Computed values

Calculations on YCo (Pnma) with r²SCAN yield a formation enthalpy of -0.09 eV/atom.
Calculations on B2AsP (I-42d) with diffusion Monte Carlo on cohesion (with LDA's fixed nodes, against r2SCAN) yield a DMC correction to the cohesive energy of -0.03 eV/atom.
Calculations on Zn4In2AsPTe4 (Pmm2) with HSE06 yield a calculated minimum vertical gap between the valence and conduction bands of 1.65 eV.
Calculations on beryllium selenide (#194) with r²SCAN yield a shear modulus of 21 GPa and a modulus of elasticity in tension of 60 GPa.
With r2SCAN+U, we obtain for spinel Cu2GeO4 a largest atomic magnetic moment of 0.71 Bohr magnetons, a saturation magnetization of 0.00 T and an energy of the lowest non-ferromagnetic order relative to the ferromagnetic state of -12.8 meV per magnetic atom. In the lab, it shows an ordered moment of 0.89 μB (for Cu, roughly, at 2 K, by neutron diffraction, on a powder).
With r²SCAN, we obtain for Fe4PtRh3 (#139) a total magnetic moment per atom of 0.00 Bohr magnetons per atom.
With r²SCAN, we obtain for W5Be4B4 (I4/mmm) a cell volume per atom of 10.0 Å3/atom.
Calculations on Pd2Se (#62) with PBEsol+DMFT at 600 K with a fixed double counting, paramagnetic yield a DMFT-calculated electronic gap of the paramagnet of 0.0 eV, a DMFT quasiparticle mass enhancement m*/mb of 1.08, a DMFT-calculated electronic heat capacity coefficient per f.u. of 4.4 mJ/(mol K²), a largest equal-time local moment ⟨m_z²⟩^(1/2) from dynamical mean-field theory (DMFT) of 0.79 Bohr magnetons and a largest PM-state long-lived site magnetic moment along one axis calculated with DMFT of 0.05 Bohr magnetons. In experiments on Pd2Se (phase not stated), the band gap is 0 eV (a metal, no gap).
Calculations on Ag4Bi2Mg (#143) with r2SCAN+rVV10 yield a D_calc of 8.38 g/cm3, an E_hull (compound itself excluded from the hull) of 172 meV per atom, an atomization energy per atom of 2.70 eV/atom and a DOS at the Fermi level of 0.22 per eV per atom.
Calculations on ClO3TeY3 (#160) with r²SCAN yield an electronic dielectric permittivity εel (r2SCAN meta-GGA) of 4.85.
Calculations on FeRuO4 (P21/c) with r²SCAN yield a shear modulus of 94 GPa and a modulus of elasticity in tension of 242 GPa.
Calculations on CSnSr (#64) with r²SCAN yield a formation enthalpy of -0.47 eV/atom.